DFT results

crystal; symmetry; method; result; observed
ReMnSi; P-62m; r2SCAN with spin-orbit coupling in second variation; orbital magnetic moment of the most magnetic atom (r2SCAN) 0.087 μB; -
LT-CoLiO2; -; r2SCAN+U, at 300 K with vibrations; finite-temperature volume V at room temperature (r²SCAN+U, vibrations included) 8.05 Å³/atom; CoLiO2 (R-3m): volume 8.04 Å³/atom (298 K, diffraction)
Eu2SiO4; C2/m; r2SCAN+U, with Eu²⁺ and U = 5 eV; "lowest-lying empty 4f level position calculated with r2SCAN + Hubbard U 12.7 eV; top of the occupied 4f states (r2SCAN+U) 2.2 eV"; -
Bi2ScK3; Ibam; hybrid DFT (HSE06); theoretical band gap Eg 1.15 eV; -
CdTlCl3; Pm-3m; hybrid DFT (HSE06); theoretical band gap Eg 3.31 eV; -
Ta2CrO6; P42/mnm; DFT (r2SCAN); average volume per atom 11.2 Å³/atom; volume 11.64 Å³/atom (diffraction)
Eu4Sb2O; I4/mmm; DFT (r2SCAN); "shear modulus 31.5 GPa; Young's modulus 78 GPa"; -
Na2N3F; C2/m; DFT (r2SCAN); formation energy -1.06 eV atom⁻¹; -
InRbSe2; I-42d; r2SCANh; formation energy -1.11 eV atom⁻¹; -
NbPaN2; R-3m; DFT (r2SCAN); net spin moment 0.00 μ_B/atom; -
CaPtGe; Pnma; DFT (PBE); net spin moment 0.00 μ_B/atom; -
SnZrBa2O6; Fm-3m; DFT (r2SCAN); net spin moment 0.00 μ_B/atom; -
VOF3; P42nm; r2SCAN+D4; net spin moment 0.00 μ_B/atom; -
ReSr2CsO6; C2/m; DFT (r2SCAN); formation energy -2.48 eV atom⁻¹; -
NiB2O4; C2/c; r2SCAN+rVV10; "crystallographic density Dx 4.52 g/cm^3; E_compound − E_competing phases -12 meV per atom; cohesive energy 6.35 eV atom⁻¹"; -
AuGdSb; P63/mmc; DFT (r2SCAN); bulk modulus B0 77 GPa; -
rock-salt TlCl; Fm-3m; HSEsol; net spin moment 0.00 μ_B/atom; -
BaYCuMnO5; P4/nmm; hybrid DFT (HSE06); "maximum on-site magnetic moment 3.15 μB; saturation magnetic polarisation Js 0.00 T; E(lowest non-FM order) − E(FM) -12 meV per magnetic atom"; -
OsV2; I4/mmm; DFT (PBE); average volume per atom 13.5 Å³/atom; -
GaMgLa (0001); P-62m; DFT (r2SCAN); E_surf 1.16 J m-2; -
rhombohedral MnLaO3; -; DFT (PBE); formation energy -2.61 eV atom⁻¹; MnLaO3 (Pnma): formation enthalpy -1425 kJ/mol (298.15 K, experimental standard enthalpy)
Mn2SnO6; P42/mnm; r2SCAN+rVV10; theoretical min. direct gap 1.20 eV; -
hcp Ni; -; DFT (PBE); "maximum on-site magnetic moment 0.67 μB; saturation magnetic polarisation Js 0.68 T; Fermi-level spin polarization magnitude 85 %; E(lowest non-FM order) − E(FM) 38 meV per magnetic atom"; "Ni (Fm-3m): ordered moment 0.62 μB (for Ni, neutron scattering); Ni (fcc, Fm-3m): saturation magnetisation 0.641 T (0 K, bulk)"
IrOs4Ta2HfB2; P4/mbm; DFT (PBE); net spin moment 0.00 μ_B/atom; -